ZrTiN2 (R-3m); PBEsol, Reuss's bound at 300 K; PBEsol Reuss bulk modulus KR at 300 K: 265.3 GPa
Na2 O13 Ti6 (C2/m); r2SCAN; formation energy per atom: -3.16 eV per atom; vs measured: formation enthalpy -6320 kJ/mol (powder, 298.15 K, hydrofluoric acid solution calorimetry)
Ag1 S1 Se1 (Pmn2_1); r2SCAN; cell volume per atom: 21.8 Å³ per atom
Br3 Cl1 (Pma2); HSE06; calculated min. direct gap: 2.98 eV
RbZn4As3 (P4/mmm); r²SCAN+rVV10; formation energy per atom: -0.38 eV per atom
Th2Mo2C3 (C2/m); r2SCAN; r2SCAN plasma frequency: 2.54 eV; ρ(300 K) for 8 nm × 8 nm wire from r2SCAN: 81.1 micro-ohm cm; phonon contribution to the resistivity at 77 K (Ziman formula, r2SCAN meta-GGA): 4.74 micro-ohm cm; r2SCAN relative temperature coefficient of the electron-phonon resistivity, d(ln ρ)/dT, at 300 K: 0.436 % per K; electron transport lifetime τtr at 300 K (Drude model, r2SCAN): 17.6 fs; ρ_max/ρ_min over crystal directions in r2SCAN: 2.23
Ba1 Ge1 P2 S6 (Pc); r²SCAN+rVV10; formation energy per atom: -0.84 eV per atom
SrSn3 (I4mm); r2SCAN; cell volume per atom: 30.8 Å³ per atom
Hg2(CN)Cl (P4mm); r²SCAN, of the electrons alone, at long wavelengths; double refraction: 0.197; real part of the refractive index: 1.981
Ga1 La1 Se2 (R-3m); r2SCAN; ε∞: 8.18
sulvanite Cu3VS4; r²SCAN+rVV10 with independent particles and HSE06's gap, where absorption reaches 1 per μm (remark: by direct transitions alone, 0.52 eV above the indirect gap); E(α = 1 μm⁻¹): 2.55 eV
ZrTiO4 (I41/amd); an independent-particle absorption spectrum (r²SCAN, shifted to HSE06's gap); spread of the absorption onset energy E_onset between polarisations: 0.05 eV; α at λ = 589 nm: 0.00 per μm; birefringence (λ = 589 nm): 0.145; calculated optical absorption edge minus bandgap: 0.46 eV
O20 Sc3 Ta3 Ti4 (Cmmm); HSE06; calculated Eg: 3.83 eV
Ni1 Si1 Zr1 (Pnma); r2SCAN; vF (rms): 2.44 10⁵ m/s
HfTiRe2 (Fm-3m); r2SCAN; theoretical density: 15.38 g/cm³; E_coh: 6.88 eV per atom; DOS at the Fermi level: 0.68 per eV per atom
Cu3 K1 Na2 P2 (R-3m), temperature: 300, doping: 20; scattering in proportion to the density of states in r²SCAN; thermoelectric power for 10²⁰ electrons/cm³ at 300 K assuming a relaxation time inversely proportional to the density of states: -82 μV/K; thermopower at p = 10²⁰ cm⁻³ and T = 300 K with a scattering rate proportional to the density of states: 78 μV/K
Al1 Na1 Po2 (I4/mcm); r²SCAN+rVV10 (remark: without LO-TO splitting); top zone-centre optical mode: 309 cm⁻¹
Ga2 Ge2 Mg1 O8 (P2_1/c); HSE06; cell volume per atom: 12.8 Å³ per atom
O6 Ti2 Zr1 (I-42d); r2SCAN; formation energy per atom: -3.42 eV per atom
H4 Mg1 Sr1 (Cmc2_1); r2SCAN; total (electronic + ionic) dielectric constant: 12.4
BeCH4Br2 (Pbcm); r²SCAN+D3; cell volume per atom: 15.6 Å³ per atom
ZnThTeO6 (P312); r2SCAN; calculated Eg: 3.53 eV
PbFCl-type BiOBr; r²SCAN+D4; net magnetic moment μ: 0.00 μB/atom
Ag1 In5 Te8 (P-42m); r²SCAN+rVV10; formation energy per atom: -0.40 eV per atom; vs measured: formation enthalpy -507 kJ/mol (at 298 K, by electromotive force measurements)
N1 P1 Th1 Zn1 (R-3m); PBEsol; theoretical density: 8.04 g/cm³
SrCaIBr3 (P21); r²SCAN+rVV10 (remark: without LO-TO splitting); top zone-centre optical mode: 190 cm⁻¹
Ta3GaB4 (Pmmn); r2SCAN; cell volume per atom: 10.9 Å³ per atom
half-Heusler TaRuSb; PET-OMAD; (∂P/∂T)_V at 300 K (MLIP): 3.96 MPa/K
Ge3 Se1 Te2 (P3m1); r²SCAN+D4; cell volume per atom: 26.4 Å³ per atom
Cr2 Li1 O8 Tb1 (P-4n2); r2SCAN; maximum thickness-mode coupling k_t² for longitudinal bulk acoustic waves: 0.0 %; maximum longitudinal piezoelectric coefficient d33: 0.1 pC/N; maximum longitudinal piezoelectric constant e33: 0.01 C/m2; maximum effective transverse piezoelectric coefficient e31,f: 0.06 C/m2; maximum longitudinal piezoelectric voltage coefficient: 1.2 mV m/N; max. harvester FoM e31,f²/ε: 0.0 GPa
BaCo2P2 (I4/mmm); PBEsol; theoretical density: 6.17 g/cm³; DOS at the Fermi level: 0.88 per eV per atom
In8 Sr1 (I4/mmm); r²SCAN, from the optical spectrum; plasma frequency ωp of the free electrons: 5.46 eV